Measurements on CaO (Fm-3m) at ambient pressure find a volume of 13.94 Å³/atom (298 K, diffraction). Calculations on CaO (burnt lime) (at 12 GPa) with r²SCAN yield a cell volume per atom of 12.7 Å^3/atom.